Simulation summary

cubic ordered Zn₂Si₀.₅Ge₀.₅O₄ [F-43m] was studied in TASK, where its calculated band gap equals 3.65 eV.
HfSb2 [P4/nmm] (+4.5% shear strain between [110] and [001]) was studied in DFT (PBEsol), where its calculated band gap equals 0.00 eV.
Within rVV10, monoclinic W₂VS₃Se₃ [Cm] is found to have a calculated band gap of 0.00 eV.
Within PBE0, Sb2O2Se [I4/mmm] is found to have a calculated band gap of 1.14 eV.
Within hybrid DFT (HSE06), cubic LiCaCoH₆ [F-43m] is found to have a calculated band gap of 4.49 eV.
monoclinic ordered MgS₀.₂₅Te₀.₇₅ [Cm] was studied in GLLB-SC, where its calculated band gap equals 3.95 eV.
rhombohedral Mn₃Co₄Zn [R-3m] was studied in hybrid DFT (HSE06), where its calculated band gap equals 0.00 eV.
Co3InC [Pm-3m] was studied in HSE12s, where its calculated band gap equals 0.00 eV.
Within hybrid DFT (HSE06), TiIrGe [P-6m2] (-0.75% uniaxial strain along [0001]) is found to have a calculated band gap of 0.00 eV. Experiment gives unstrained TiIrGe (Pnma) a band gap of 0 eV (a metal, no gap).
tetragonal LaOsSi₃ [I4mm] was studied in LAK, where its calculated band gap equals 0.00 eV.
Within hybrid DFT (HSE06), trigonal MgZn₅O₆ [P31m] is found to have a calculated band gap of 2.77 eV.
Within DD-RSH-CAM, tetragonal AgAlSiTe₄ [I-4] is found to have a calculated band gap of 2.01 eV.
rhombohedral NbAl₂C₂ [R-3m] was studied in DFT (PBEsol), where its calculated band gap equals 0.00 eV.
Gd3GaO [Pm-3m] (-3.6% uniaxial strain along [001]) was studied in hybrid DFT (HSE06) (remark: not the ground state), where its calculated band gap equals 0.00 eV.
Within r2SCAN+rVV10, tetragonal YbRu₂P₂ [I4/mmm] is found to have a calculated band gap of 0.00 eV.
monoclinic BaCO₃ was studied in B3PW91, where its calculated band gap equals 6.62 eV.
Ba2SrWO6 [Fm-3m] (on the lattice of Ba2CaWO6) was studied in BEEF-vdW, where its calculated band gap equals 2.98 eV.
Within DFT (r2SCAN), tetragonal BeZnPb₂N₄ [I-4] is found to have a calculated band gap of 0.00 eV.
Within GW (G0W0@HSE06), orthorhombic Mg₂CrSO₈ [Amm2] is found to have a calculated band gap of 5.69 eV.
Within hybrid DFT (HSE06), monoclinic Mn₂SnSe₄ [P2/m] is found to have a calculated band gap of 0.79 eV.
As2Se3 [R-3m] (+3.6% biaxial strain in the (0001) plane) was studied in HSE06+D3, where its calculated band gap equals 0.51 eV. Experimentally, unstrained As2Se3 (P21/c) has a band gap of 1.99 eV (single crystal, 10 K, electroabsorption).
Within hybrid DFT (HSE06), monoclinic CuHg₂InTe₄ [Cm] (+1.2% biaxial strain in the (010) plane) is found to have a calculated band gap of 0.29 eV.
rhombohedral Y₃Se₂SF₃ [R32] was studied in DFT (PBEsol), where its calculated band gap equals 1.43 eV.
Within hybrid DFT (HSE06), rhombohedral YNi₂Zn [R-3m] is found to have a calculated band gap of 0.00 eV.
orthorhombic Pt₂Ag₃Au₃ [Fmmm] was studied in hybrid DFT (HSE06), where its calculated band gap equals 0.00 eV.
Within hybrid DFT (HSE06), monoclinic Sn₃Te₂I₂ [C2/m] is found to have a calculated band gap of 0.97 eV.
Within PBE0+SOC, β′-MoO₃ [P2₁/c] (+6.75% shear strain between [010] and [001]) is found to have a calculated band gap of 3.64 eV. Measurements on unstrained MoO3 (Pnma) find an optical gap of 3.1 eV (commercial sample, approximate, optical absorption edge).
tetragonal SrSiP [P4/nmm] was studied in OFR2, where its calculated band gap equals 0.00 eV.
orthorhombic LaYRhNi [Amm2] was studied in hybrid DFT (HSE06), where its calculated band gap equals 0.00 eV.
monoclinic ordered In₀.₇₅Al₀.₂₅P₀.₅As₀.₅ [Cm] was studied in DSH, where its calculated band gap equals 1.43 eV.
Within M05-2X, SnPb2SiO8 [C2/m] is found to have a calculated band gap of 4.92 eV.
Ti3InN [Pm-3m] was studied in vdW-DF3-opt1, where its calculated band gap equals 0.00 eV.